Ru4Pb3Si [R3], neutral Si vacancy, 32-atom cell by LDA -> net spin moment of the cell 0.016 μB, largest spin moment on one atom 0.002 μB
marcasite-type iron diselenide [Pnnm, no. 58] by MACE-MPA-0 (machine-learned potential) -> volume 16 Å³/atom; vs expt.: volume 16.61 Å³/atom (diffraction)
BiSbSe3 [R3m, no. 160], 2D sheet, 1 layer thick by r2SCAN+rVV10 (remark: doubtful: it includes the strain energy of another functional's geometry) -> energy of formation -0.3 eV/atom
AlIn3Sb4 [P-43m] by MACE-MPA-0 (machine-learned potential) -> energy of mixing from InSb and AlSb in the F-43m structure -0.837 meV/atom
Sc4AlN5 [Immm], (010) surface, 6.6 Å film by PBEsol -> electron affinity 3.4 eV
FeIrAl2 [Fm-3m], (110) surface, 4.1 Å film by PBEsol -> work function 4.7 eV
Ga3PAs2 [P3m1, no. 156], (11-20) surface, slab thickness = 5.9 Å by PBEsol -> electron affinity 4.9 eV
W2SSe3 [P3m1], neutral S vacancy, 24-atom cell, from the pure elements by r2SCAN (remark: doubtful: it includes the strain energy of another functional's geometry) -> defect formation energy 3.5 eV
K2Sb2HfS6 [P-3, no. 147], (10-10) surface, slab thickness = 11.7 Å by PBE -> theoretical smallest direct gap 1.526 eV
cubic perovskite strontium zirconate by PBE -> lattice constant a 4.172 Å, density 5.187 g/cm³, mean distance to the nearest neighbour 2.259 Å, mean distance from Zr to its 6 nearest neighbours 2.086 Å; vs expt.: a = 4.154 Å (cubic perovskite), density 5.48 g/cm³ (cubic perovskite, pycnometry)
InBP2 [P-4m2, no. 115] by PBE -> lattice constant a 3.593 Å, lattice constant c 5.600 Å, density 4.309 g/cm³, mean distance to the nearest neighbour 2.188 Å, mean distance from P to its 2 nearest neighbours 2.082 Å
Ga3InAs2Sb2 [P3m1, no. 156], (11-20) surface, slab thickness = 6.4 Å by r2SCAN -> electron affinity 4.5 eV
3R-tungsten disulfide [R3m, no. 160], 2D sheet, 3 ML by HSE06@PBE (remark: doubtful) -> ionization energy 5.4 eV; vs expt.: WS2 (R3m): ionisation energy 5.74 eV (film, 1 layer)
potassium tetrachloroaurate (KAuCl4) [P21/c, no. 14], neutral chlorine vacancy (V_Cl) (site 2 of 4), 24-site supercell by HSE06@PBE -> theoretical widest gap near the Fermi level 2.310 eV
LiAg2Cd [Fm-3m], (110) surface, 4.6 Å film by PBEsol (remark: doubtful) -> density of states within about 0.2 eV of the Fermi level 0.368 states/eV per atom
Ga3LiNa2S3Se3 [P31m, no. 157] by r2SCAN+D4 -> mean electron mass 0.45 m_e
B1 yttrium nitride, (110) surface, slab thickness = 6.9 Å by HSE06 -> ionization energy 3.4 eV
InGaSeTe [Cm] by GLLB-SC -> mean electron mass 0.14 m_e
copper(I) iodide (CuI) [P3m1, no. 156], 2D sheet, 2 ML by PBEsol+D3(BJ) -> ionization energy 4.7 eV; vs expt.: CuI (F-43m): ionisation energy 6 eV (photoemission threshold)
Pt2MoSi3 [Pmc21, no. 26], neutral platinum-on-molybdenum antisite defect (Pt_Mo), 24-site supercell by PBEsol -> density of states within about 0.4 eV of the Fermi level 0.240 states/eV per atom
AgGaTe2 [I-42d], (110) surface, 8.9 Å film by PET-OMat-S (machine-learned potential) -> surface energy 0.2 J/m2
hafnium titanate (HfTiO4) [P2/c, no. 13], (001) surface, slab thickness = 7.6 Å by PBEsol -> ionization energy 6.1 eV
Fe4B3 [C2/c, no. 15], (001) surface, slab thickness = 11.2 Å by r2SCAN (remark: doubtful) -> work function 4.5 eV
Ga3Ca2SrGe3H3 [R3, no. 146] by PBEsol -> longitudinal speed of sound in a polycrystal 4.860 km/s, transverse speed of sound in a polycrystal 3.004 km/s, elastic Debye temperature 379.9 K